DFT results

1. trigonal MoPt$_{2}$Se$_{5}$Te [P3m1]: rVV10 volumetric mass density 8.087 g/cm³, average nearest-neighbor distance ⟨d$_{NN}$⟩ 2.596 angstrom, unit-cell parameter a 3.733 angstrom, lattice parameter c 17.16 angstrom, average nearest-neighbor distance at the 6-coordinate Mo site 2.717 angstrom
2. CaAu5 [P6/mmm]: DFT-PBEsol volumetric mass density 14.11 g/cm³, average nearest-neighbor distance ⟨d$_{NN}$⟩ 2.835 angstrom, unit-cell parameter a 5.494 angstrom, lattice parameter c 4.614 angstrom, average nearest-neighbor distance at the 18-coordinate Ca site 3.449 angstrom
3. Ta2VRu3 [P63/mmc]: DFT-r2SCAN volumetric mass density 13.04 g/cm³, average nearest-neighbor distance ⟨d$_{NN}$⟩ 2.582 angstrom, unit-cell parameter a 5.213 angstrom, lattice parameter c 7.748 angstrom, average nearest-neighbor distance at the 12-coordinate Ru site 2.749 angstrom
4. monoclinic ScLaSe$_{3}$ [P2$_{1}$/m]: DFT-PBEsol volumetric mass density 5.357 g/cm³, average nearest-neighbor distance ⟨d$_{NN}$⟩ 2.722 angstrom, unit-cell parameter a 6.092 angstrom, length of lattice vector b 4.120 angstrom, lattice parameter c 10.40 angstrom, β angle of the conventional unit cell 92.34 deg
5. cubic TaNb$_{3}$C$_{4}$ [Pm$\bar{3}$m]: DFT-r2SCAN volumetric mass density 9.393 g/cm³, average nearest-neighbor distance ⟨d$_{NN}$⟩ 2.239 angstrom, unit-cell parameter a 4.477 angstrom, average nearest-neighbor distance at the 6-coordinate Nb site 2.239 angstrom
6. CMn2 [P-3m1]: DFT-r2SCAN volumetric mass density 6.482 g/cm³, average nearest-neighbor distance ⟨d$_{NN}$⟩ 1.985 angstrom, unit-cell parameter a 2.853 angstrom, lattice parameter c 4.430 angstrom, average nearest-neighbor distance at the 3-coordinate Mn site 1.985 angstrom
7. orthorhombic Ca$_{2}$PdGa$_{3}$ [Fmmm]: DFT-r2SCAN volumetric mass density 5.161 g/cm³, average nearest-neighbor distance ⟨d$_{NN}$⟩ 2.742 angstrom, unit-cell parameter a 7.318 angstrom, length of lattice vector b 8.964 angstrom, lattice parameter c 15.53 angstrom, average nearest-neighbor distance at the 12-coordinate Ca site 3.169 angstrom
8. CCl3F3Ge [C2/m]: HSE06+D3 volumetric mass density 2.245 g/cm³, average nearest-neighbor distance ⟨d$_{NN}$⟩ 1.712 angstrom, unit-cell parameter a 12.13 angstrom, length of lattice vector b 9.459 angstrom, lattice parameter c 6.401 angstrom, β angle of the conventional unit cell 92.22 deg
9. ScB4N5 [I-4]: DFT-PBEsol volumetric mass density 3.692 g/cm³, average nearest-neighbor distance ⟨d$_{NN}$⟩ 1.611 angstrom, unit-cell parameter a 5.983 angstrom, lattice parameter c 3.976 angstrom, average nearest-neighbor distance at the 4-coordinate Sc site 2.007 angstrom
10. orthorhombic V$_{3}$FeN [Cmcm]: DFT-r2SCAN volumetric mass density 6.780 g/cm³, average nearest-neighbor distance ⟨d$_{NN}$⟩ 2.067 angstrom, unit-cell parameter a 2.832 angstrom, length of lattice vector b 9.988 angstrom, lattice parameter c 7.713 angstrom, average nearest-neighbor distance at the 8-coordinate Fe site 2.450 angstrom
11. monoclinic Ag$_{2}$ZnSiSSe$_{3}$ [Cm], Cm site ordering, fraction of unlike pairs = 50%: DFT-HSE06 volumetric mass density 5.086 g/cm³, average nearest-neighbor distance ⟨d$_{NN}$⟩ 2.336 angstrom, unit-cell parameter a 10.88 angstrom, length of lattice vector b 8.276 angstrom, lattice parameter c 8.383 angstrom, β angle of the conventional unit cell 90.68 deg
12. monoclinic In$_{3}$AlAs$_{4}$ [Cm]: DFT-r2SCAN volumetric mass density 5.167 g/cm³, average nearest-neighbor distance ⟨d$_{NN}$⟩ 2.550 angstrom, unit-cell parameter a 15.72 angstrom, length of lattice vector b 4.229 angstrom, lattice parameter c 7.326 angstrom, β angle of the conventional unit cell 117.7 deg
13. trigonal ScGe$_{2}$GaTe$_{5}$ [P3m1]: r²SCAN+rVV10 volumetric mass density 5.996 g/cm³, average nearest-neighbor distance ⟨d$_{NN}$⟩ 2.848 angstrom, unit-cell parameter a 4.120 angstrom, average nearest-neighbor distance at the 6-coordinate Ga site 2.924 angstrom
14. CoCr2SnO6 [R3]: DFT-r2SCAN volumetric mass density 5.993 g/cm³, average nearest-neighbor distance ⟨d$_{NN}$⟩ 1.987 angstrom, unit-cell parameter a 5.136 angstrom, lattice parameter c 13.74 angstrom, average nearest-neighbor distance at the 6-coordinate Co site 2.112 angstrom
15. orthorhombic Y$_{2}$TiN$_{3}$ [Cmmm]: DFT-r2SCAN volumetric mass density 5.698 g/cm³, average nearest-neighbor distance ⟨d$_{NN}$⟩ 2.231 angstrom, unit-cell parameter a 4.725 angstrom, length of lattice vector b 14.08 angstrom, lattice parameter c 4.692 angstrom, average nearest-neighbor distance at the 6-coordinate Y site 2.368 angstrom
16. Ni2SSe [I-4m2]: DFT-r2SCAN volumetric mass density 5.563 g/cm³, average nearest-neighbor distance ⟨d$_{NN}$⟩ 2.225 angstrom, unit-cell parameter a 6.775 angstrom, lattice parameter c 11.88 angstrom
17. rhombohedral ScCo$_{2}$TaO$_{6}$ [R3]: DFT-PBEsol (remark: doubtful: the cells may be in different spin or electronic states, so their differences needn't come from the stated change) volumetric mass density 7.095 g/cm³, average nearest-neighbor distance ⟨d$_{NN}$⟩ 1.967 angstrom, unit-cell parameter a 5.010 angstrom, lattice parameter c 14.21 angstrom, average nearest-neighbor distance at the 6-coordinate Co site 2.028 angstrom
18. orthorhombic Cd$_{3}$Mg$_{2}$Se$_{5}$ [Imm2]: DFT-PBEsol volumetric mass density 4.736 g/cm³, average nearest-neighbor distance ⟨d$_{NN}$⟩ 2.596 angstrom, unit-cell parameter a 4.269 angstrom, length of lattice vector b 21.27 angstrom, lattice parameter c 6.027 angstrom, average nearest-neighbor distance at the 4-coordinate Mg site 2.574 angstrom
19. cubic NiPtPdCu [F$\bar{4}$3m]: DFT-PBEsol volumetric mass density 13.62 g/cm³, average nearest-neighbor distance ⟨d$_{NN}$⟩ 2.560 angstrom, unit-cell parameter a 5.912 angstrom, average nearest-neighbor distance at the 8-coordinate Ni site 2.560 angstrom
20. orthorhombic YGeNO$_{2}$ [I2$_{1}$2$_{1}$2$_{1}$]: DFT-HSE06 volumetric mass density 6.409 g/cm³, average nearest-neighbor distance ⟨d$_{NN}$⟩ 1.989 angstrom, unit-cell parameter a 5.323 angstrom, length of lattice vector b 5.350 angstrom, lattice parameter c 7.553 angstrom, average nearest-neighbor distance at the 6-coordinate Ge site 1.942 angstrom
21. Ag3Ge [Pm-3m]: DFT-r2SCAN volumetric mass density 9.479 g/cm³, average nearest-neighbor distance ⟨d$_{NN}$⟩ 2.906 angstrom, unit-cell parameter a 4.110 angstrom, d$_{avg}$ (Ag site to first-shell neighbours) 2.906 angstrom
22. ZrSeTe [P3m1]: rev-vdW-DF2 volumetric mass density 6.009 g/cm³, average nearest-neighbor distance ⟨d$_{NN}$⟩ 2.788 angstrom, unit-cell parameter a 3.835 angstrom, lattice parameter c 19.39 angstrom, average nearest-neighbor distance at the 6-coordinate Zr site 2.801 angstrom
23. rhombohedral HfGaS$_{2}$ [R$\bar{3}$m]: DFT-r2SCAN volumetric mass density 5.546 g/cm³, average nearest-neighbor distance ⟨d$_{NN}$⟩ 2.604 angstrom, unit-cell parameter a 3.533 angstrom, lattice parameter c 25.95 angstrom, average nearest-neighbor distance at the 2-coordinate Ga site 2.830 angstrom
24. rhombohedral Sc$_{4}$Co$_{2}$PdZn [R$\bar{3}$m], ferromagnetic (10$\bar{1}$0) sheets with alternating magnetization: DFT-PBEsol volumetric mass density 6.053 g/cm³, average nearest-neighbor distance ⟨d$_{NN}$⟩ 2.749 angstrom
25. tetragonal barium orthogermanate (Ba$_{2}$GeO$_{4}$) [I4/mmm]: DFT-r2SCAN volumetric mass density 6.567 g/cm³, average nearest-neighbor distance ⟨d$_{NN}$⟩ 2.156 angstrom, unit-cell parameter a 3.993 angstrom, average nearest-neighbor distance at the 9-coordinate Ba site 2.781 angstrom; vs measured: Ba2GeO4 (orthorhombic, Pnma): density = 5.71 g/cm³
26. tetragonal strontium yttrium ruthenate (Sr$_{2}$YRuO$_{6}$) [P4/mmm]: DFT-r2SCAN volumetric mass density 5.383 g/cm³, average nearest-neighbor distance ⟨d$_{NN}$⟩ 2.183 angstrom, unit-cell parameter a 4.159 angstrom, lattice parameter c 8.226 angstrom, average nearest-neighbor distance at the 6-coordinate Y site 2.132 angstrom
27. HgLi2AcBi2 [P-3m1]: DFT-r2SCAN volumetric mass density 8.701 g/cm³, average nearest-neighbor distance ⟨d$_{NN}$⟩ 3.063 angstrom, unit-cell parameter a 4.911 angstrom, lattice parameter c 7.854 angstrom, average nearest-neighbor distance at the 12-coordinate Hg site 3.233 angstrom
28. rhombohedral La$_{3}$Au$_{3}$Sb$_{2}$AsH$_{3}$ [R3]: DFT-r2SCAN volumetric mass density 9.069 g/cm³, average nearest-neighbor distance ⟨d$_{NN}$⟩ 2.202 angstrom, unit-cell parameter a 7.782 angstrom, lattice parameter c 13.92 angstrom, average nearest-neighbor distance at the 3-coordinate Sb site 2.758 angstrom
29. trigonal Eu$_{2}$Ni$_{3}$ [P$\bar{3}$m1]: DFT-PBEsol volumetric mass density 7.390 g/cm³, average nearest-neighbor distance ⟨d$_{NN}$⟩ 2.476 angstrom, unit-cell parameter a 4.003 angstrom, lattice parameter c 7.773 angstrom, d$_{avg}$ (Eu site to first-shell neighbours) 2.667 angstrom
30. rhombohedral Nb$_{3}$V$_{3}$RhGa [R3]: DFT-r2SCAN volumetric mass density 8.200 g/cm³, average nearest-neighbor distance ⟨d$_{NN}$⟩ 2.521 angstrom, unit-cell parameter a 7.018 angstrom, lattice parameter c 8.607 angstrom, average nearest-neighbor distance at the 14-coordinate Nb site 2.892 angstrom
31. Cs2CaZn2S4 [C2/m]: DFT-r2SCAN volumetric mass density 3.903 g/cm³, average nearest-neighbor distance ⟨d$_{NN}$⟩ 2.642 angstrom, unit-cell parameter a 15.48 angstrom, length of lattice vector b 4.043 angstrom, lattice parameter c 8.093 angstrom, β angle of the conventional unit cell 108.4 deg
32. zinc blende ZnPo: DFT-r2SCAN volumetric mass density 7.198 g/cm³, average nearest-neighbor distance ⟨d$_{NN}$⟩ 2.739 angstrom, unit-cell parameter a 6.326 angstrom, average nearest-neighbor distance at the 4-coordinate Zn site 2.739 angstrom; vs measured: density = 7.2 g/cm³ (sphalerite), a = 6.309 Å (X-ray powder diffraction)